## Ga₂AlN₃ (gallium aluminum nitride) (space group P3m1), (112̄0) facet, 7.9 Å thick film
PBEsol results
calculated band gap: 1.73 eV
experiment: Ga2AlN3 (alloy, P63mc): band gap 4.09 eV (film, photoluminescence peak)

## TaSi₂ (tantalum disilicide) (space group I4/mmm), (001) facet, 16.3 Å thick film
PBE results
calculated band gap: 0.00 eV
experiment: bulk TaSi2 (P6222): band gap 0 eV (a metal, no gap)

## WS₃ (tungsten trisulphide) (space group P4/ncc), isolated sheet, 3-layer stack
HSE06 results
calculated band gap: 1.58 eV

## AgBiS2 (space group R-3m)
PBE0@PBE results
calculated band gap: 1.74 eV
experiment: AgBiS2 (phase not stated): band gap 0.9 eV (reflectivity)

## Ba₂MnO₃ (barium manganese oxide) (space group C2/c), (001) facet, 19.0 Å thick film
LDA results
remark: not the ground state
calculated band gap: 0.56 eV

## β-PtI2 (space group P21/c)
optB88-vdW results
calculated band gap: 0.87 eV

## beta-sodium disulfide(112̄0) surface, 11.1 Å thick film
PBEsol results
calculated band gap: 1.18 eV

## intermetallic La₂MnGa₆, slab model of the (111) surface, thickness t ≈ 10 Å (ordered-cell indices), Ge substitution at the outermost Ga sites
PBEsol results
calculated band gap: 0.00 eV